Computed values

Task: estimate the r²SCAN result for Ge9Si2C in P3m1, No. 156.
Answer: lattice constant a 3.856 Å, lattice constant c 19.13 Å, density 4.867 g/cm³ and mean distance to the nearest neighbour 2.319 Å

Task: estimate the HSE06+D3 result for Kr in P6_3/mmc, No. 194 (at 8 GPa).
Answer: calculated smallest direct gap 9.299 eV
When Kr (Fm-3m) at ambient pressure is measured, the band gap is 11.6 eV (exciton series limit in absorption and reflection).

Task: estimate the PBEsol result for CrPt in Pmma (remark: not the ground state; doubtful).
Answer: density of states within about 0.2 eV of the Fermi level 0.915 states/eV per atom, mean Fermi velocity 2.783 10⁵ m/s, shear modulus (Hill average) 152.2 GPa, Young's modulus (Hill average) 389.8 GPa, Poisson's ratio (Hill average) 0.281 and longitudinal speed of sound in a polycrystal 5.630 km/s

Q: What does HSE06 give for KCN5O2 in Cc, No. 9?
A: The calculated band gap is 4.33 eV.